Task: estimate the HSE03 result for cubic InSn (Pm-3m, No. 221).
Answer: mean Fermi velocity 14.91 10⁵ m/s

Task: estimate the MACE-MPA-0 (machine-learned potential) result for cubic YTiAl4 (F-43m, No. 216).
Answer: longitudinal speed of sound in a polycrystal 7.241 km/s, transverse speed of sound in a polycrystal 4.310 km/s and elastic Debye temperature 541.5 K

Q: What does PBEsol give for BaSrNCl (R3m)?
A: The energy of formation is -1.5 eV/atom.

Task: estimate the r2SCAN result for cubic LiZrPtIn (F-43m, No. 216).
Answer: volume 17 Å³/atom

Q: What does LAK give for cubic ZrNi2Sn (Fm-3m, No. 225)?
A: The density of states within about 0.2 eV of the Fermi level is 0.565 states/eV per atom and the mean Fermi velocity is 3.682 10⁵ m/s.

Task: estimate the PET-MAD-S 1.6 (machine-learned potential) result for TiNbGeC (P63mc).
Answer: shear modulus (Hill average) 94.18 GPa, Young's modulus (Hill average) 234.4 GPa, elastic constant C11 256.8 GPa, elastic constant C12 90.78 GPa, elastic constant C13 112.7 GPa and elastic constant C33 229.8 GPa

Task: estimate the r2SCAN result for tetragonal Ag2CuSbTe4 (I-42m, No. 121) (under uniaxial strain of +1% in the [100] direction).
Answer: computed band gap 0.0 eV

Task: estimate the rVV10 result for monoclinic WTlOI3Br (Cm, No. 8).
Answer: density of states within about 0.4 eV of the Fermi level 0.555 states/eV per atom, shear modulus (Hill average) 18.10 GPa, Young's modulus (Hill average) 45.52 GPa, highest zone-centre vibration of the computed cell 429.0 cm⁻¹, energy of mixing from WTlOBr4 and WTlOI4 in the C2/m structure 0.718 meV/atom and Poisson's ratio (Hill average) 0.258

Q: What does r2SCAN give for orthorhombic In4GaAsSb4 (Imm2, No. 44) (at 3 GPa)?
A: The lowest optical phonon at the zone centre (negative if imaginary) is 30.11 cm⁻¹.

Task: estimate the PBEsol result for trigonal CsAu3Te2 (P-3m1, No. 164).
Answer: mean electron mass 0.26 m_e

Task: estimate the mTASK result for tetragonal CsRbCaH4 (I4mm, No. 107).
Answer: mean electron mass 0.92 m_e

Q: What does PBEsol give for trigonal PdAuNiSn2 (P3m1, No. 156) ((10-10)-plane biaxial strain: +1%, cell clamped out of plane) (remark: without LO-TO splitting)?
A: The top optical phonon is 205 cm-1.

Q: What does r2SCAN give for rocksalt indium phosphide (remark: without LO-TO splitting)?
A: The top optical phonon is 157 cm-1.
In the lab, InP (F-43m) shows a highest zone-centre phonon of 304 cm⁻¹ (at room temperature, by Raman scattering, on a single crystal).

Q: What does r2SCAN give for hexagonal La2Ni3Ga (P-6m2, No. 187)?
A: The density is 7.158 g/cm³, the mean distance to the nearest neighbour is 2.615 Å, the lattice constant a is 4.129 Å, the lattice constant c is 8.228 Å and the mean distance from the Ga site to its 3 nearest neighbours is 2.384 Å.

Q: What does HSE06 give for cubic Nb2TiMo (Fm-3m, No. 225)?
A: The energy of formation is 0.0 eV/atom.

Task: estimate the PET-MAD-S 1.6 (machine-learned potential) result for tetragonal La3O4Cl (P4/mmm, No. 123) (remark: without LO-TO splitting).
Answer: top optical phonon 503 cm-1

Q: What does HSE06 give for LaY5Al4 (P4/mmm)?
A: The density of states within about 0.2 eV of the Fermi level is 0.492 states/eV per atom.

Task: estimate the PBEsol result for tetragonal RbLiCaSe2 (I-4m2, No. 119).
Answer: elastic constant C13 8.42 GPa, elastic constant C33 27.56 GPa, elastic constant C44 1.04 GPa and Poisson's ratio (Hill average) 0.363

Q: What does HSE06 give for trigonal Ga4P2AsSb (P3m1, No. 156)?
A: The volume is 23 Å³/atom.

Q: What does SevenNet-0+D3(BJ) (machine-learned potential) give for cubic LiZrRuSb (F-43m, No. 216)?
A: The volume is 17 Å³/atom.

Q: What does r2SCAN give for BaZrN2 (P4/nmm) (at 8 GPa)?
A: The volume is 17 Å³/atom.

Q: What does r2SCAN give for L12 PtPd3 (Pm-3m, No. 221) (biaxial ε_∥ = -1%, (001) plane)?
A: The lowest optical phonon at the zone centre (negative if imaginary) is 131.4 cm⁻¹.

Task: estimate the PBEsol result for tetragonal ordered Mg0.2Cd0.8O (I-4, No. 82) (under uniaxial strain of -0.75% in the [001] direction).
Answer: energy relative to the unstrained cell 0.074 meV/atom and uniaxial stress, positive in tension -0.203 GPa

Q: What does rVV10 give for orthorhombic ordered Ta0.5Nb0.5F4 (Cmmm, No. 65) (remark: doubtful: it relaxed to a cell whose proportions differ from the given one's by over 8%)?
A: The energy of formation is -3.1 eV/atom.